Calculated properties

## CoBi [P63/mmc]
LDA results
remark: without LO-TO splitting
highest zone-center phonon frequency: 239 cm⁻¹

## Ba$_{2}$CuO$_{2}$F [R$\bar{3}$m], +1% biaxial strain parallel to (0001)
GGA-PBEsol results
volume: 21.1 Å³ per atom

## Fr$_{3}$HBr$_{2}$ [P$\bar{3}$m1]
PET-MAD-S 1.6+D3(BJ) (machine-learned potential) results
volume: 42.0 Å³ per atom

## lead thiosilicate [P2$_{1}$/m]
vdW-DF2 results
formation energy: -0.82 eV per atom

## tantalum(II) oxide [P4/nmm], +1.2% [001] uniaxial strain
AM05 results
density of states within about 0.2 eV of the Fermi level: 0.595 states/eV per atom
mean Fermi velocity: 4.302 10⁵ m/s
energy relative to the unstrained cell: 1.442 meV/atom
uniaxial stress, positive in tension: 2.998 GPa

## WMo$_{2}$Al [Ama2]
PET-MAD-S 1.6 (machine-learned potential) results
shear modulus (Hill average): 138.0 GPa
Young's modulus (Hill average): 336.5 GPa
Poisson's ratio (Hill average): 0.219
longitudinal speed of sound in a polycrystal: 5.924 km/s
transverse speed of sound in a polycrystal: 3.553 km/s
elastic Debye temperature: 471.5 K

## Au$_{4}$CuAl [Cmmm]
SCAN+rVV10 results
density of states within about 0.2 eV of the Fermi level: 0.298 states/eV per atom

## NiIn$_{2}$ [P4/mmm]
BEEF-vdW results
elastic constant C13: 47.95 GPa
elastic constant C33: 126.7 GPa
elastic constant C44: 24.36 GPa
Poisson's ratio (Hill average): 0.298
longitudinal speed of sound in a polycrystal: 3.796 km/s
transverse speed of sound in a polycrystal: 2.037 km/s

## SnWMoSe$_{6}$ [Cm]
optB88-vdW results
formation energy: -0.35 eV per atom

## hafnium titanate [I4$_{1}$/amd]
GGA-PBEsol results
volume: 12.0 Å³ per atom

## magnesium germanium nitride [I$\bar{4}$2d]
GGA-PBEsol results
hole mass (harmonic mean over directions): 0.535 m_e
shear modulus (Hill average): 78.79 GPa
Young's modulus (Hill average): 202.3 GPa
elastic constant C11: 244.2 GPa
elastic constant C12: 100.4 GPa

## Ti$_{3}$C$_{2}$N [P$\bar{3}$m1], +2.4% [1$\bar{1}$00] uniaxial strain
SevenNet-l3i5 (machine-learned potential) results
lowest optical phonon at the zone centre (negative if imaginary): 168.6 cm⁻¹

## CsVTeSe$_{2}$ [P$\bar{1}$]
GGA-PBEsol results
formation energy: -0.71 eV per atom

## Mg$_{2}$Sc$_{2}$Pd [I4/mmm]
r²SCAN results
volume: 21.2 Å³ per atom

## cubic perovskite SrFeO3 [Pm-3m]
WC results
calculated band gap: 0.00 eV
experiment: SrFeO3 (Pm-3m): band gap 0.0 eV (film, ellipsometry)

## Ta$_{3}$NbC$_{2}$ [Pm]
LDA results
remark: doubtful: it includes the strain energy of another functional's geometry
formation energy: -0.59 eV per atom

## ScCo4Zn [F-43m]
PET-OMat-S (machine-learned potential) results
volume: 13.0 Å³ per atom

## ThCr2Si2-type SrCo$_{2}$Si$_{2}$ [I4/mmm], -0.5% biaxial strain parallel to (001)
GGA-PBEsol results
remark: without LO-TO splitting
highest zone-center phonon frequency: 403 cm⁻¹

## Al2CF2 [P-3m1]
HSE results
calculated band gap: 2.16 eV

## HfMg [P4/nmm]
r2SCAN+SOC results
calculated band gap: 0.00 eV

## iron disilicide [Fm$\bar{3}$m], +0.5% biaxial strain parallel to (111)
r2SCAN+rVV10 results
calculated band gap: 0.00 eV
experiment: unstrained FeSi2 (beta (orthorhombic), Cmce): band gap 0.81 eV (single crystal, 4 K, optical transmission)

## Cu4Co4Pt2MnNi [I4/mmm]
PBEsol+SOC results
calculated band gap: 0.00 eV

## Hf$_{3}$S$_{2}$Se$_{3}$Te [P3m1], -2.4% biaxial strain parallel to (0001)
r2SCAN+D3(BJ) results
volume: 24.2 Å³ per atom

## PdNi2Al3 [P4/mmm]
HSE results
density of states within about 0.2 eV of the Fermi level: 0.295 states/eV per atom